DFT (r2SCAN) run on tetragonal Ta4NiAl [P4/nbm, no. 125] finished: energy of formation = -0.22 eV/atom
DFT (r2SCAN) run on BiTa7O19 [P-6c2] finished: depth of the self-trapped electron's level = 0.56 eV, electron self-trapping energy = 0.20 eV, depth of the level of an electron self-trapped on Ta = 0.56 eV
r2SCAN+rVV10 run on orthorhombic BaPt4GaGe(311) [Cmmm, no. 65] finished: surface energy = 1.21 J/m2
r2SCAN+rVV10 run on breyite (CaSiO3) [P-1, no. 2] finished: energy of formation = -3.31 eV/atom; vs expt.: formation enthalpy -378.6 kcal/mol (β (wollastonite), 298 K)
DFT (r2SCAN) run on monoclinic Sc2Ta2C3(31-1) [C2/m, no. 12] finished: surface energy = 1.78 J/m2
DFT (r2SCAN) run on 1T-PtS2 finished: volume = 20.4 Å³/atom; vs expt.: volume 18.26 Å³/atom (diffraction)
DFT (r2SCAN) run on orthorhombic Sc6Rh2Sn(101) [Immm, no. 71] finished: work function = 3.90 eV
r2SCAN+rVV10 run on BaGa2Se4 [Fddd], neutral Se vacancy, Se-rich finished: defect formation energy = 2.73 eV
G0W0 from r2SCAN run on Mg2GeO4 [Imma] finished: calculated band gap by G0W0 = 6.39 eV; vs expt.: Mg2GeO4 (spinel, Fd-3m): optical gap 5.1 eV (film, spectroscopic ellipsometry)
DFT (r2SCAN) run on orthorhombic CaY5Ag6(010) [Cmmm, no. 65] finished: surface energy = 0.99 J/m2
r2SCAN+rVV10 run on SmBiS3 [Pnma], neutral S vacancy (remark: 4f moments left out) finished: change of the net moment by a vacancy = 0.00 μB
RPA, on RPBE's structures run on orthorhombic KAg5Cd7(011) [Imm2, no. 44], sites: 1 (remark: relaxed again to a volume 10% larger than its try's) finished: adsorption energy of N2 in the RPA = -0.11 eV
PET-MAD run on orthorhombic La2Rh5B4(010) [Fmmm, no. 69] finished: adsorption energy of whole N2 by a learned potential, which relaxed the structures = -2.38 eV
r2SCAN+rVV10 run on orthorhombic La3AlTe6(110) [Cmc21, no. 36] finished: ionization energy = 4.58 eV
DFT-PBEsol run on orthorhombic YSn2 [Cmcm, no. 63] finished: density = 7.15 g/cm³, energy above competing phases = -16 meV/atom, states at Fermi level = 0.44 per eV per atom
vdW-DF-cx run on Sb4(BO4)(PO4)(SO4)2 [Cm], no spin finished: volume = 13.6 Å³/atom
DFT (r2SCAN) run on triclinic Ag8Mg3PtGa4F28 [P1, no. 1] finished: calculated band gap = 1.27 eV
an optimally tuned hybrid with spin-orbit coupling run on tetragonal LiAg2PS4 [I-42m, no. 121] finished: calculated band gap = 3.30 eV
hybrid DFT (HSE06) run on PbSn4Te5 [I4/mmm] finished: calculated band gap = 0.37 eV
r2SCAN+rVV10, without spin-orbit coupling, at 300 K run on α-SrCN2 finished: density-of-states mass of the electrons = 0.67 mₑ, density-of-states mass of the holes = 3.39 mₑ
r2SCAN+U run on LiMn(CO3)2 [P-1] finished: largest atomic moment = 3.44 μB, magnetisation = 0.00 T, lead of parallel spins over the best other order = -7 meV per magnetic atom
r2SCAN+rVV10 run on hexagonal Ni3GeTe2 [P63/mmc, no. 194] finished: exfoliation energy = 30.0 meV/Å², exfoliation energy without the dispersion term = 9.88 meV/Å²
hybrid DFT (HSE06) run on hexagonal InGaO3 [P63/mmc] finished: least vertical distance from the electrons' band to the next, near its edge, in HSE06, up to 5 eV = 1.89 eV
DFT (r2SCAN) run on rhombohedral Y3Cu2Al7(01-18) [R-3m, no. 166] finished: work function = 3.94 eV
DFT (r2SCAN) run on rhombohedral Ba3La4O9 [R3, no. 146] finished: energy of formation = -3.29 eV/atom
DFT (r2SCAN) run on rhombohedral Zr2TaFe8Al [R3m, no. 160] finished: largest atomic moment = 2.47 μB, magnetisation = 1.07 T, size of the spin polarisation at Fermi level = 3 %, lead of parallel spins over the best other order = 89 meV per magnetic atom
RPBE run on zinc-blende GaAs(110) (remark: on (110), next to As and Ga) finished: barrier to splitting gaseous H2 in RPBE = 1.114 eV, transition-state energy for splitting H2 in RPBE = 1.11 eV, energy of H2's fragments side by side in RPBE = 0.17 eV
hybrid DFT (HSE06) run on tetragonal Sr2ZnN2 [I4/mmm, no. 139] finished: net moment = 0.00 μB/atom
the study of a defect (r2SCAN, against HSE06's band edges) run on monoclinic Cu2Al2TeS3 [C2, no. 5], nitrogen at an interstitial site finished: defect's formation energy in mid-gap, under the growth that favours it = 3.28 eV, interstitial's formation energy in mid-gap, from its element = 1.53 eV
DFT (r2SCAN) run on cubic MgIr2Al(110) [Fm-3m, no. 225] finished: work function = 4.60 eV
evGW0 run on B20 RuGe finished: calculated band gap = 0.32 eV; vs expt.: band gap 0.15 eV (B20 cubic, ceramic, electrical resistivity)
r2SCANh run on LuGa15As12P4 [R3m] finished: calculated band gap = 1.80 eV